Compound	Space group	Case	Functional	Remark	Result	experimental value
TaMo3C2N2	P-6m2	B substituting for C, 1 in 8	GGA-PBEsol	-	energy of substitution 0.31 eV	-
alpha-quartz germania	P3₁21	Zn_Ge center, 1 in every 9 substituted	r2SCAN meta-GGA	-	theoretical largest eigenvalue gap in the neighborhood of the Fermi level 3.252 eV; theoretical E_gap (HOMO-LUMO) 0.470 eV	undoped GeO2 (hexagonal, quartz type, P3121): band gap = 6.6 eV
tolbachite (copper(II) chloride)	-	-	rev-vdW-DF2	-	atomic volume 21.4 Å³ per atom	volume = 21.92 Å³/atom (diffraction)
Sc₂SbBi	P6₃/mmc	Cd_Sc center, 1 in every 16 substituted	DFT-LDA	-	D(E) averaged from about 0.4 eV below to about 0.4 eV above EF 0.296 states/eV per atom	-
BaMgAsH	P3m1	(11-20) surface, 9.0 Å film	r²SCAN+D3(BJ)	doubtful: it includes the strain energy of another functional's geometry	specific surface energy 0.89 J/m²	-
MgWRh₂(110) surface	P4/mmm	6.1 Å slab	GGA-PBEsol	-	D(E) averaged from about 0.2 eV below to about 0.2 eV above EF 0.691 states/eV per atom	-
SrPdP(11-20) surface	P6₃/mmc	8.2 Å slab	BLYP	doubtful: it includes the strain energy of another functional's geometry	specific surface energy 0.74 J/m²	-
tantalum diboride	I4₁/amd	-	GGA-PBEsol	-	atomic volume 9.0 Å³ per atom	TaB2 (P6/mmm): volume = 8.93 Å³/atom (diffraction)
Ta₃Nb₂CrC₆	P3m1	Fe_Cr center, 1 in every 4 substituted	r2SCAN meta-GGA	-	unit cell dimension a 3.150 Å; c 15.15 Å; average bond length at the dopant site (6 nearest neighbors) 2.162 Å; atomic volume change ΔΩ/Ω0 -0.090 %	-
TaPt2Se6	P-3m1	Bi substituting for Ta, 1 in 4	r2SCAN meta-GGA	doubtful: it includes the strain energy of another functional's geometry	energy of substitution 1.87 eV	-
ordered Ba₀.₅Sr₀.₅Te(110) surface	P4/mmm	6.8 Å slab	GGA-PBEsol	-	ionization energy 4.39 eV	-
Mn2Fe3Ga3	Pmmm	neutral C interstitial, 32-atom cell	r2SCAN meta-GGA	doubtful	net spin magnetic moment per cell 53.23 μ_B	-
ordered Sn₀.₆Si₀.₂Ge₀.₂	Imma	-	PET-OMAD-S (machine-learned potential)	-	shear modulus (VRH average) 21.41 GPa; polycrystalline Young's modulus (Hill) 56.27 GPa; highest Γ-point phonon frequency of the simulation cell 327.3 cm⁻¹; energy relative to the composition-weighted average of Sn₃Si₂ and Sn₃Ge₂ in their Imma forms 2.869 meV atom⁻¹; Poisson's ratio (Voigt–Reuss–Hill average) 0.314; Vickers hardness predicted by an empirical model 3.233 GPa	-
Chevrel-phase Mo₃Te₄	-	Br_Te center (3-fold site), 1 in every 16 substituted	WC	doubtful: it includes the strain energy of another functional's geometry	energy of substitution -0.74 eV	-
trirutile Ta₂VO₆	-	Ti_Ta center, 1 in every 8 substituted	OFR2	not the ground state	net spin magnetic moment per cell 11 μ_B; maximum local spin moment 2.208 μ_B	-
Nb5Te4	I4/m	Mg substituting for Nb (7-fold site), 1 in 15	GGA-PBEsol	doubtful: it relaxed to a cell whose proportions differ from the given one's by over 8%	D(E) averaged from about 0.4 eV below to about 0.4 eV above EF 0.570 states/eV per atom	-
CuGaGe₃	P3₁21	-	HSE06 hybrid DFT	doubtful: it includes the strain energy of another functional's geometry	energy relative to the composition-weighted average of CuGe₄ and CuGa₄ in their P3121 forms -6.089 meV atom⁻¹	-
CaAg2GaS4	I-42m	(100) surface, 13.6 Å film	GGA-PBEsol	-	D(E) averaged from about 0.2 eV below to about 0.2 eV above EF 0.374 states/eV per atom	-
Nb₁₄WRh	Cmmm	W_Nb⁰ center (site 4 of 6), periodic cell with 32 atoms	r2SCAN meta-GGA	-	D(E) averaged from about 0.4 eV below to about 0.4 eV above EF 1.007 states/eV per atom	-
Sr₆ZnIn	C2/m	Y_Sr center (12-fold site), 1 in every 24 substituted	HSE06 hybrid DFT	-	energy of substitution 0.92 eV	-
dimanganese arsenide	-	(110)-oriented film, approx. thickness 8 Å, Cu instead of the outermost Mn	HSE06 hybrid DFT	doubtful	vacuum work function 4.26 eV	-
NbW₂CN₂	Amm2	-	PET-OMAD-S (machine-learned potential)	-	heat of formation -0.69 eV atom⁻¹	-
Ca2Ti2SO5	Fmm2	-	HSE06 hybrid DFT	-	average distance d_avg from S to the 2 nearest atoms 2.512 Å	-
CeIrGe₃	I4mm	-	HISS	-	theoretical E_gap 0.00 eV	band gap = 0 eV (a metal, no gap)